Cs3LuBr6 [Fm-3m, no. 225], at 1.5 gigapascals; DFT-PBEsol; volume: 40.4 Å³ per atom
zinc monoxide (ZnO) [P63mc, no. 186]; DFT-r2SCAN; volume: 11.9 Å³ per atom
AlBP2 [R3m, no. 160], at 4.5 gigapascals; AM05; volume: 15.4 Å³ per atom
Sc2InN3 [P-3m1, no. 164]; DFT-r2SCAN; volume: 11.8 Å³ per atom
gallium monophosphide (GaP) [R-3m, no. 166]; RPBE; volume: 22.0 Å³ per atom; vs observed: GaP (F-43m): volume 20.24 Å³/atom (diffraction)
ZrIr4In [F-43m, no. 216]; PET-OMat-S (machine-learned potential); volume: 17.2 Å³ per atom
FePI [Pmn21, no. 31], under uniaxial strain of -1% in the [010] direction; DFT-PBEsol; volume: 17.6 Å³ per atom
CoPd [Pm-3m, no. 221]; MACE-MPA-0 (machine-learned potential); volume: 13.7 Å³ per atom
Si8C3Ge5 [Cm, no. 8], (001)-plane biaxial strain: -1.2%; PET-OMat-S (machine-learned potential); volume: 17.2 Å³ per atom
ordered CuInS1.5Se0.5 [C2, no. 5]; SevenNet-l3i5 (machine-learned potential); volume: 22.6 Å³ per atom
tetragonal lead titanium oxide, at 8 gigapascals; DFT-r2SCAN; volume: 11.9 Å³ per atom; vs observed: PbTiO3 (P4mm) at ambient pressure: volume 12.62 Å³/atom (298 K, diffraction)
HoTb2Co4Si4 [Immm, no. 71]; DFT-PBE; volume: 15.8 Å³ per atom
platinum disulphide (PtS2) [P-3m1, no. 164], under uniaxial strain of +2% in the [1-100] direction; PBE+D3(BJ); volume: 17.3 Å³ per atom; vs observed: unstrained PtS2 (P-3m1): volume 18.26 Å³/atom (diffraction)
Ti7V [P-6m2, no. 187]; DFT-PBEsol; volume: 16.3 Å³ per atom
ordered Ta0.5Nb0.5Ru3 [P4/mmm, no. 123], (100)-plane biaxial strain: +1.5%; DFT-PBEsol; volume: 14.5 Å³ per atom
lutetium orthoniobate (LuNbO4) [Cmmm, no. 65]; SevenNet-0 (machine-learned potential); volume: 13.1 Å³ per atom
ordered Sc0.8Al0.2N [C2/m, no. 12]; DFT-PBE; volume: 11.0 Å³ per atom
Zr2NS [P4/mmm, no. 123]; PET-OMAD-S (machine-learned potential); volume: 14.6 Å³ per atom
c-boron nitride; PBE+D4; volume: 5.9 Å³ per atom; vs observed: volume 5.91 Å³/atom (diffraction)
ordered In0.75Al0.25P0.25As0.75 [P3m1, no. 156]; DFT-PBEsol; volume: 26.1 Å³ per atom
tetragonal caesium superoxide [I4/mmm, no. 139], (001)-plane biaxial strain: -1.2%; DFT-PBEsol; volume: 21.8 Å³ per atom; vs observed: unstrained CsO2 (I4/mmm): volume 24.55 Å³/atom (diffraction)
NbW2Mo3 [C2/m], -1.6% biaxial strain in the (010) plane; DFT-PBEsol; volume: 15.5 Å³ per atom
Mn3Fe3Sn2 [P4mm]; PET-OMat-S (machine-learned potential); volume: 14.1 Å³ per atom
ordered Ge0.75Si0.25O2 [P2, no. 3], (100)-plane biaxial strain: -0.75%; PET-OMAD-S (machine-learned potential); volume: 8.8 Å³ per atom
Ta2MoCd [Fm-3m, no. 225]; PET-OMat-S (machine-learned potential); volume: 18.0 Å³ per atom
CoNi3Si4 [R3, no. 146]; PET-OMat-S (machine-learned potential); volume: 11.2 Å³ per atom
MnFePt6 [P4/mmm, no. 123]; SevenNet-0 (machine-learned potential); volume: 15.0 Å³ per atom
hcp scandium; PET-OMAD-S (machine-learned potential); volume: 23.6 Å³ per atom; vs observed: volume 24.81 Å³/atom (diffraction)
CdSnSeTe [P4/mmm, no. 123]; PET-MAD-S 1.6 (machine-learned potential); volume: 27.7 Å³ per atom
AlBN2 [Amm2, no. 38], at 4 gigapascals; DFT (LDA); volume: 9.3 Å³ per atom
Ta3AlC2 MAX phase, under uniaxial strain of -2% in the [1-100] direction; DFT-PBE; volume: 13.2 Å³ per atom; vs observed: unstrained Ta3AlC2 (P63/mmc): volume 13.18 Å³/atom (293 K, diffraction)
Cd7S6Se [R3m], -1% biaxial strain in the (0001) plane; Stillinger-Weber (force field); volume: 24.8 Å³ per atom